Q: What does SCAN+rVV10 give for YbPtGe [Pnma, #62] (remark: 4f levels left out)?
A: The calculated energy band gap is 0.00 eV.
Measurements on YbPtGe (Pnma) find a band gap of 0 eV (a metal, no gap).

Task: estimate the vdW-DF3-opt2 result for Ca8Bi5S [I-4].
Answer: DOS within ~0.4 eV of E_F 0.430 states/eV per atom

Task: estimate the r2SCAN result for a (010)-oriented surface of NbFeP [Pnma, #62] (5.3 Å thick).
Answer: magnetic moment per atom 0.62 μB/atom

Task: estimate the r2SCAN result for La3YSi4 [Amm2].
Answer: mean separation ⟨d⟩ between yttrium and its 6 closest neighbors 3.088 Å

Q: What does PBEsol give for a (10-11)-oriented surface of Ir2PdSn4 [R-3m, #166] (10.8 Å thick)?
A: The surface energy γ is 1.06 J/m^2.

Q: What does PBEsol give for the point defect Cs_Ag⁰ in Cs2LuAgCl6 [Fm-3m, #225] (relative to the pure elements, supercell of 40 atoms)?
A: The energy of formation is -1.80 eV.

Task: estimate the HSE06 result for the point defect Ca_Sc (next to 6 Cl) in Sc7NiCl12 [R-3, #148] (1/14 substitution).
Answer: substitution energy E_sub -1.42 eV

Task: estimate the PBEsol result for LaY4 [R-3m, #166].
Answer: elastic modulus C33 81.21 GPa, elastic modulus C44 22.15 GPa, Hill-averaged Poisson ratio 0.244, longitudinal sound speed in the polycrystalline material 3.703 km/s, polycrystalline transverse sound velocity 2.154 km/s and Debye temperature Θ_D from the average sound velocity 225.3 K